According to HSEsol, Cs$_{2}$Si$_{2}$S$_{5}$ in #15 has a formation energy per atom of -1.15 eV per atom.

According to r²SCAN+U, FeCrSiO5 in C2/c has a largest atom-resolved magnetic moment of 4.01 Bohr magnetons, a J$_{s}$ of 0.26 T and a ferromagnetic stabilization energy relative to the lowest competing magnetic order of -95.7 meV per magnetic atom.

At the r²SCAN+rVV10 level, Ag$_{2}$BaGeSe$_{4}$ in #23 shows a formation energy per atom of -0.84 eV per atom.

At the r²SCAN+U level, K$_{3}$W$_{2}$Cl$_{9}$ (potassium enneachloroditungstate(III)) in #146 shows a largest atom-resolved magnetic moment of 1.86 Bohr magnetons and a J$_{s}$ of 0.18 T.

According to PBEsol, Cu$_{3}$SnS$_{5}$ in #160 has a theoretical density of 4.72 g/cm³ and a Fermi-level density of states of 0.32 per eV per atom.

According to PBE, KH3F4 in R-3c has a computed energy band gap of 7.20 eV.

At the HSE06 level, CsAlCl$_{4}$ (cesium aluminum chloride) in #88 shows a computed energy band gap of 6.84 eV.

According to PBE, Tb$_{4}$Co$_{7}$Ge$_{6}$ in #229 has an atomic volume of 15.9 Å3/atom.

According to r²SCAN+U, KCoAsO$_{4}$ in #173 has a stabilisation energy of spiral magnetic order with respect to the lowest-energy collinear order of 0.0 meV per magnetic atom, a spin-spiral rotation angle per unit length of 0 ° per nm and a departure from collinearity between the closest mutually rotated neighbouring moments in the spiral of 0.00 °.

According to r2SCAN, ThAsN in P4/nmm (no spin) has a formation energy per atom of -1.50 eV per atom.

At the PBE level, ThMn$_{2}$Si$_{2}$ in #139 shows an atomic volume of 16.5 Å3/atom. When it is measured, the volume is 16.70 Å³/atom (diffraction).

According to r2SCAN, ordered Mg$_{0.5}$Zn$_{0.5}$Pd in #139 has a rigidity modulus of 54 GPa and a Young's modulus E of 143 GPa.

At the the learned potential PET-OMATPES, at its own relaxed structure and not DFT's level, Ca3CrTh2N4 in Pmm2 shows an equilibrium volume predicted by a machine-learned interatomic potential of 19.52 Å3/atom, a MLIP formation energy of the MLIP-relaxed structure of -1.100 eV per atom and an energy above hull after MLIP-only relaxation of 211 meV/atom.

According to r²SCAN+U, VReCl6 in P31m has a computed direct band gap of 1.15 eV.

At the r2SCAN level, RbAu (rubidium auride) in #221 shows a magnetic moment of 0.00 μ_B/atom.

According to r2SCAN, LiPdSn$_{4}$ in #140 has a formation energy per atom of -0.24 eV per atom.

According to r²SCAN+rVV10, CsAu (cesium auride) in #225 has a theoretical density of 6.04 g/cm³, a decomposition energy (negative if stable) of 106 meV/atom and an atomisation energy per atom of 2.51 eV per atom. In experiments on CsAu (CsCl type, Pm-3m), the density is 7.065 g/cm³.

At the optB86b-vdW level, IrTeBr in F-43m shows a theoretical density of 8.09 g/cm³ and a decomposition energy (negative if stable) of 72 meV/atom.

According to r²SCAN0, MgSiO$_{3}$ (magnesium metasilicate) in #33 has an atomic volume of 10.3 Å3/atom. When MgSiO3 (Pbca) is measured, the volume is 10.42 Å³/atom (diffraction).

At the r2SCAN level, Y$_{2}$Au$_{2}$Sn in #127 shows a theoretical density of 9.79 g/cm³, an atomisation energy per atom of 4.59 eV per atom and a Fermi-level density of states of 0.358 per eV per atom.

According to r2SCAN, CsRbV$_{2}$F$_{6}$ in #187 has an atomic volume of 17.3 Å3/atom.

At the r²SCAN+rVV10 level, LuAcCl$_{6}$ in #143 shows a formation energy per atom of -2.71 eV per atom.

According to r2SCAN, Ho$_{6}$Ir$_{2}$Cd in #174 has an atomic volume of 25.5 Å3/atom.

According to r²SCAN+rVV10, CuAl2PS2 in I-4m2 has a magnetic moment of 0.00 μ_B/atom.

According to an optimally tuned hybrid (PBE-based), HfSn$_{2}$O$_{6}$ in #58 has a tuned short-range exact-exchange mixing parameter of 25.8 % and a Wannier spread Ω of the orbital used for tuning of 0.86 Å².

At the HSE06 level, Mg$_{3}$SbAs in #156 shows a computed direct band gap of 1.14 eV.

At the PBE level, TiPt$_{2}$ in #181 shows a theoretical density of 15.39 g/cm³, a decomposition energy (negative if stable) of 69 meV/atom, an atomisation energy per atom of 6.30 eV per atom and a Fermi-level density of states of 0.99 per eV per atom.

According to r²SCAN+U, LiFeNbO$_{4}$ in #8 has a largest atom-resolved magnetic moment of 3.39 Bohr magnetons, a J$_{s}$ of 0.00 T and a ferromagnetic stabilization energy relative to the lowest competing magnetic order of -35 meV per magnetic atom.

At the r2SCAN level, Ti$_{3}$P$_{4}$ (titanium(IV) phosphide) in #220 shows a computed energy band gap of 0.00 eV.

According to HSE06, LiBF$_{4}$ (lithium fluoroborate) in #82 has a formation energy per atom of -3.13 eV per atom. In the lab, LiBF4 (P3121) shows a formation enthalpy of -1876 kJ/mol, or -3.241 eV/atom (298 K).

According to r2SCAN, Zn$_{2}$B$_{2}$O$_{5}$ in #2 has an atomic volume of 9.6 Å3/atom.

At the r²SCAN+U level, KFeO2 in P6322 shows an atomic volume of 19.0 Å3/atom. Measurements on KFeO2 (Pbca) find a volume of 15.55 Å³/atom (diffraction).